tetragonal SrHfPt(100) (P4/nmm), slab thickness = 7.0 Å
functional: HSE06
computed band gap: 0.00 eV

MoPt (P4/mmm)
functional: HSE06
computed band gap: 0.00 eV

monoclinic GdS2 (gadolinium disulfide) (P21/c), (001) slab, slab thickness = 11.6 Å
functional: HISS
computed band gap: 2.30 eV

trigonal CdZn2Se3(11-20) (P3m1), slab thickness = 4.1 Å
functional: PBE0@PBE
computed band gap: 3.86 eV

rhombohedral SrNiCu2Ga4 (R-3m)
functional: AM05
computed band gap: 0.00 eV

NbAu4, (0001)-oriented film, t_film ≈ 12 Å, surface ∥ parent {111}_cubic, outermost Au → Hg
functional: HSE06
computed band gap: 0.00 eV

monoclinic GaAl2N3(010) (Cc), slab thickness = 14.1 Å
functional: HSE06
computed band gap: 3.74 eV
observed: GaAl2N3 (alloy, P63mc): band gap 4.87 eV (film, optical transmittance and reflectance)

tetragonal Cd2GeSiP4 (I-4)
functional: DD-RSH-CAM
computed band gap: 2.00 eV